ordered Sn0.375Si0.625 (Pmm2, orthorhombic)
functional: PET-OMat-S (machine-learned potential)
Debye temperature derived from elastic moduli: 328.3 K

ordered Ga1.5Al0.5O3 (Cm, monoclinic), sheared by +1.5% between the [100] and [010] axes
functional: rSCAN
average electron effective mass: 0.28 mₑ

PbSiCSe (R3m, rhombohedral), pressurized to 2 GPa
functional: GLLB-SC
average electron effective mass: 0.37 mₑ

TiWRu2 (P4/mmm), -1.5% biaxial strain in the (001) plane
functional: DFT (PBE)
density of states N(E) averaged over approximately E_F ± 0.2 eV: 0.717 states/eV per atom
mean magnitude of the group velocity on the Fermi surface: 4.697 10⁵ m/s
mean in-plane stress σ_∥ (positive = tensile): -5.420 GPa

SnSi5C6 (P3m1, trigonal), (10-10)-plane biaxial strain: -1.2%
functional: MACE-MPA-0 (machine-learned potential)
volume per atom: 11.2 Å³/atom

Sc2InLaO6 (R32, rhombohedral)
functional: DFT (PBE)
average electron effective mass: 0.48 mₑ

TaNbRu6 (P4/mmm)
functional: DFT-LDA
density of states N(E) averaged over approximately E_F ± 0.2 eV: 1.105 states/eV per atom

ferruccite (sodium fluoroborate), sheared by +1.2% between the [010] and [001] axes
functional: DFT (PBEsol)
remark: doubtful
m_h* (harmonic average over directions): 6.561 mₑ

NbTiC2 (P4/mmm, tetragonal)
functional: DFT (PBE)
density of states N(E) averaged over approximately E_F ± 0.2 eV: 0.326 states/eV per atom
mean magnitude of the group velocity on the Fermi surface: 6.331 10⁵ m/s
G_Hill: 208.4 GPa
Young's modulus (Voigt–Reuss–Hill average): 500.2 GPa
second-order elastic constant C11: 544.9 GPa
second-order elastic constant C12: 174.8 GPa

AuPdCoFe (Pmmm, orthorhombic), sheared by +4.5% between the [001] and [100] axes
functional: DFT (PBEsol)
magnetic moment: 1.27 μ_B/atom

BiAu5 (R32, rhombohedral), ε = +1.6% along [1-100], all other strain components zero
functional: PET-MAD-S 1.6 (machine-learned potential)
remark: doubtful: it relaxed to a cell whose proportions differ from the given one's by over 8%
strain energy per atom: 1.867 meV per atom
stress along the uniaxial loading direction (positive for tension): 1.859 GPa

NbZr2TiSi4 (Pmmm, orthorhombic), (001)-plane biaxial strain: +2.4%
functional: DFT (PBEsol)
density of states N(E) averaged over approximately E_F ± 0.2 eV: 0.537 states/eV per atom
strain energy per atom: 8.383 meV per atom
mean in-plane stress σ_∥ (positive = tensile): 3.636 GPa

GaBP2 (P3m1), +1% biaxial strain in the (0001) plane, other dimensions held
functional: rSCAN
calculated band-gap energy: 0.63 eV

NiSi (Pmmn), -4.5% uniaxial strain along [001]
functional: MS2
volume per atom: 11.0 Å³/atom
measured: unstrained NiSi (Pnma): volume 12.10 Å³/atom (diffraction)

AlIn2N3 (R3, rhombohedral)
functional: HSE03
calculated band-gap energy: 1.39 eV

WTa4N5 (P-6m2, hexagonal)
functional: PET-OMat-S (machine-learned potential)
B_0: 343 GPa

ordered Sc0.5Al0.5N (P3m1, trigonal), uniaxial [11-20] strain of +2.4%
functional: GW (G0W0@PBE)
calculated min. direct gap: 4.232 eV

ordered Hf0.5Zr0.25Ti0.25N (Cm, monoclinic), (010)-plane biaxial strain: -3%
functional: PET-OMAD-S (machine-learned potential)
volume per atom: 10.6 Å³/atom

MoYSi (P4/nmm, tetragonal)
functional: WC+SOC
density of states N(E) averaged over approximately E_F ± 0.2 eV: 0.768 states/eV per atom

Ca2SbTaO6 (I4/m, tetragonal), pressurized to 6 GPa
functional: HSE03
calculated band-gap energy: 2.24 eV

KAlMo2O8 (P-3m1), -1.2% biaxial strain in the (0001) plane
functional: DFT (PBE)
volume per atom: 16.4 Å³/atom

AlIn2NSb2 (I-4m2, tetragonal), biaxially strained by -3% in the (001) plane, cell otherwise fixed
functional: MACE-MPA-0 (machine-learned potential)
strain energy per atom: 19.50 meV per atom
mean in-plane stress σ_∥ (positive = tensile): -4.238 GPa

Mn5Cr2SbO12 (C2/m, monoclinic)
functional: PBE+U
volume per atom: 10.7 Å³/atom

ordered Cd0.5Zn0.5Se (Cm, monoclinic), (001)-plane biaxial strain: -1.6%
functional: Stillinger-Weber (force field)
strain energy per atom: 4.668 meV per atom
mean in-plane stress σ_∥ (positive = tensile): -1.877 GPa

Co3Pd (Pmmm, orthorhombic)
functional: DFT (PBE)
density of states N(E) averaged over approximately E_F ± 0.2 eV: 0.997 states/eV per atom
mean magnitude of the group velocity on the Fermi surface: 2.996 10⁵ m/s
spin polarization near E_F: -72.21 %
max. atomic spin moment m_s: 1.816 Bohr magnetons

SnSrRb2IBr5 (Pmmm, orthorhombic), pressurized to 0.5 GPa
functional: DFT (PBEsol)
lattice parameter a: 5.754 angstrom
length of lattice vector b: 6.055 angstrom
lattice parameter c: 11.56 angstrom
density: 3.727 g/cm³
mean distance to the closest neighbouring atom: 3.110 angstrom
shortest Rb–neighbor distance in the first coordination shell: 3.951 angstrom

gallium(III) nitride (P63/mmc, hexagonal)
functional: DFT (PBEsol)
volume per atom: 9.6 Å³/atom
measured: GaN (P63mc): volume 11.52 Å³/atom (diffraction)

Zn2HgSeTe2 (I-4m2)
functional: revPBE+D3(BJ)
ΔE_f: -0.37 eV/atom

CaHgOS (P63mc)
functional: GW (G0W0@PBE)
calculated band-gap energy: 1.55 eV

Ga3Sc4BN8 (Pm, monoclinic), pressurized to 1.5 GPa
functional: DFT (PBE)
m_h* (harmonic average over directions): 1.298 mₑ

rutile VO2 (P42/mnm)
functional: DFT (PBEsol)
density of states N(E) averaged over approximately E_F ± 0.2 eV: 0.517 states/eV per atom
spin polarization near E_F: 92.14 %
max. atomic spin moment m_s: 0.829 Bohr magnetons

NiCoFe14 (Cmmm, orthorhombic)
functional: DFT (PBE)
longest Co–neighbour distance in the first coordination sphere: 2.465 angstrom